51R-SiC (space group #160), (0001) plane strained biaxially by +1%; SevenNet-0 (machine-learned potential); cell volume per atom: 10.7 A^3/atom [experiment: unstrained SiC (51-layer polytype, R3m): volume 10.34 Å³/atom (diffraction)]
TaSiC2 (space group #160); AM05; cell volume per atom: 12.1 A^3/atom
SiSn (space group #225); GGA-PBE; cell volume per atom: 22.6 A^3/atom
Li2TaNbO6 (space group #148); AM05; cell volume per atom: 10.7 A^3/atom
Gd2AgGa2Al5 (space group #99); PBE+U; cell volume per atom: 20.3 A^3/atom
MnVO2S2 (space group #6), pressure: 12 GPa; PET-OMat-S (machine-learned potential) (remark: doubtful: it relaxed to a cell whose proportions differ from the given one's by over 8%); cell volume per atom: 13.2 A^3/atom
YLuRu6C4 (space group #191), (0001) plane strained biaxially by +0.75%; SevenNet-l3i5 (machine-learned potential); cell volume per atom: 12.7 A^3/atom
Ni6Si2Ge (space group #174), pressure: 10 GPa; GGA-PBE; cell volume per atom: 10.9 A^3/atom
tetragonal La2CoO4 (space group I4/mmm), +2% uniaxial strain along [100]; GGA-PBE; cell volume per atom: 13.6 A^3/atom [experiment: unstrained La2CoO4 (Cmce): volume 13.50 Å³/atom (diffraction)]
MgZnO2 (space group #8), +3% strain applied along the [010] axis; PET-MAD-S 1.6 (machine-learned potential); cell volume per atom: 11.9 A^3/atom
In3AlSb4 (space group #8), (010) plane strained biaxially by +3%; r²SCAN; cell volume per atom: 35.1 A^3/atom
wurtzite GaAs (space group #186), -0.75% strain applied along the [0001] axis; GGA-PBE; cell volume per atom: 23.9 A^3/atom [experiment: unstrained GaAs (F-43m): volume 22.59 Å³/atom (diffraction)]
YMnO3 (space group #185); PBE+U; cell volume per atom: 12.9 A^3/atom [experiment: volume 12.37 Å³/atom (180 K, diffraction)]
PbSi5Ge6 (space group P3m1), -1% uniaxial strain along [0001]; SevenNet-l3i5 (machine-learned potential); cell volume per atom: 23.5 A^3/atom
rutile NbO2; GGA-PBEsol; cell volume per atom: 11.6 A^3/atom [experiment: NbO2 (I41/a): volume 11.72 Å³/atom (diffraction)]
Fe2Ni (space group #139); MACE-MPA-0 (machine-learned potential); cell volume per atom: 11.6 A^3/atom
S (space group #152); RPBE (remark: doubtful: it relaxed to a cell whose proportions differ from the given one's by over 8%); cell volume per atom: 35.1 A^3/atom [experiment: S (Fddd): volume 25.32 Å³/atom (diffraction)]
SiO2 (space group #33); GGA-PBE; cell volume per atom: 15.5 A^3/atom [experiment: SiO2 (P3121): volume 12.56 Å³/atom (diffraction)]
NbW3C4 (space group #44), (100) plane strained biaxially by -3%; MACE-MPA-0 (machine-learned potential); cell volume per atom: 10.2 A^3/atom
SnSiO4 (space group #166), pressure: 8 GPa; rigid-ion Morse (force field); cell volume per atom: 21.0 A^3/atom
Cd3ZnS3Se (space group #6); GGA-PBEsol; cell volume per atom: 24.2 A^3/atom
Sn5MgO6 (space group P4mm), +0.8% biaxial strain in the (001) plane; PBE+D3(BJ); cell volume per atom: 17.5 A^3/atom
Ga2AlPAs2 (space group #44); GGA-PBE; cell volume per atom: 22.7 A^3/atom
Ti4Y2O9 (space group R3); GGA-PBEsol; cell volume per atom: 10.8 A^3/atom
Ti5RuAlC3 (space group R3m), +2% uniaxial strain along [0001]; GGA-PBE; cell volume per atom: 12.9 A^3/atom
Mg4Zn3O7 (space group R3m), -0.5% biaxial strain in the (0001) plane; rigid-ion Morse (force field); cell volume per atom: 9.3 A^3/atom
NbN (space group #109); LDA; cell volume per atom: 10.4 A^3/atom [experiment: NbN (Fm-3m): volume 10.57 Å³/atom (diffraction)]
InSc2BN4 (space group #8); MACE-MPA-0 (machine-learned potential); cell volume per atom: 12.5 A^3/atom
Sb3N5 (space group #44); PET-OMat-S (machine-learned potential); cell volume per atom: 14.0 A^3/atom
GaVO4 (space group #26), (001) plane strained biaxially by -2%; GGA-PBE; cell volume per atom: 11.2 A^3/atom
SiGe (space group #51), (100) plane strained biaxially by -1.2%; r2SCAN+rVV10; cell volume per atom: 20.9 A^3/atom
LiBaTiBiO6 (space group #216), pressure: 12 GPa; MACE-MPA-0 (machine-learned potential); cell volume per atom: 12.8 A^3/atom